{"compound": "ordered Ge0.75Si0.25", "space_group": "#51", "system": "substitutional Ga impurity at the Ge site (site 3 of 3), substituted fraction x = 1/24", "method": "HSE", "calculated widest gap near the Fermi level [eV]": 0.753, "calculated gap between filled and empty levels [eV]": 0.000}
{"compound": "BiBr6CsLi2", "space_group": "#148", "system": "substitutional Ni impurity at the Li site, substituted fraction x = 1/6", "method": "DD-r2SCANH", "remark": "doubtful", "calculated widest gap near the Fermi level [eV]": 2.829}
{"compound": "2H-CuO2Sc", "space_group": "#194", "system": "substitutional Si impurity at the O site, 6.25% Si doping", "measured": "undoped CuO2Sc (phase not stated): optical gap = 3.3 eV", "method": "DD-RSH-CAM", "calculated widest gap near the Fermi level [eV]": 1.803, "calculated gap between filled and empty levels [eV]": 0.962}
{"compound": "Ga3In3PSb5", "space_group": "#8", "method": "HSE", "calculated widest gap near the Fermi level [eV]": 0.467, "calculated gap between filled and empty levels [eV]": 0.467}
{"compound": "Cd2MgTe3", "space_group": "#156", "method": "HSE", "calculated widest gap near the Fermi level [eV]": 1.875, "calculated gap between filled and empty levels [eV]": 1.875}
{"compound": "Pb7Se2Te5", "space_group": "P-1", "method": "GGA-PBEsol", "calculated widest gap near the Fermi level [eV]": 0.496, "calculated gap between filled and empty levels [eV]": 0.496}
{"compound": "M-type lutetium tantalate", "system": "substitutional Ni impurity at the Ta site, substituted fraction x = 1/4", "method": "HSE", "calculated widest gap near the Fermi level [eV]": 2.094, "calculated gap between filled and empty levels [eV]": 0.863, "net spin moment of the cell [μB]": 1, "largest spin moment on one atom [μB]": 0.469}
{"compound": "ordered SnSe0.25Te0.75", "space_group": "#13", "system": "neutral Te-on-Se antisite, supercell of 32 atoms", "method": "M06-SX", "remark": "doubtful: the cells may differ in a second way, such as a distortion that only some of them made, so their differences needn't come from the stated change", "calculated widest gap near the Fermi level [eV]": 0.259, "calculated gap between filled and empty levels [eV]": 0.259}
{"compound": "Ba3GeO5", "space_group": "#215", "system": "substitutional Ga impurity at the Ge site, substituted fraction x = 1/4", "method": "r²SCAN", "calculated widest gap near the Fermi level [eV]": 3.401, "calculated gap between filled and empty levels [eV]": 0.000}
{"compound": "Cd4Mg2PTe7Zn2", "space_group": "#8", "system": "far configuration", "method": "vdW-DF-cx", "calculated widest gap near the Fermi level [eV]": 0.970, "calculated gap between filled and empty levels [eV]": 0.000}
{"compound": "Th3N4 (thorium(IV) nitride)", "space_group": "#166", "measured": "band gap = 1.7 eV", "method": "HSE", "calculated widest gap near the Fermi level [eV]": 2.419, "calculated gap between filled and empty levels [eV]": 2.419}
{"compound": "La2O6VZn", "space_group": "#148", "method": "r2SCAN+rVV10", "calculated widest gap near the Fermi level [eV]": 1.539, "calculated gap between filled and empty levels [eV]": 0.648}
{"compound": "Pb6Se4SnTe3", "space_group": "#8", "method": "HSE", "calculated widest gap near the Fermi level [eV]": 0.604, "calculated gap between filled and empty levels [eV]": 0.604}
{"compound": "PbO (lead(II) oxide)", "space_group": "#87", "measured": "PbO (phase not stated): band gap = 2.8 eV", "method": "rev-vdW-DF2", "calculated widest gap near the Fermi level [eV]": 1.071, "calculated gap between filled and empty levels [eV]": 1.071}
{"compound": "LiMnSb", "space_group": "P4/nmm", "method": "GGA-PBEsol", "calculated widest gap near the Fermi level [eV]": 0.211, "calculated gap between filled and empty levels [eV]": 0.211}
{"compound": "CeCsCuS3", "space_group": "#63", "system": "substitutional La impurity at the Ce site, substituted fraction x = 1/6", "method": "HSE", "calculated widest gap near the Fermi level [eV]": 1.794, "calculated gap between filled and empty levels [eV]": 0.000}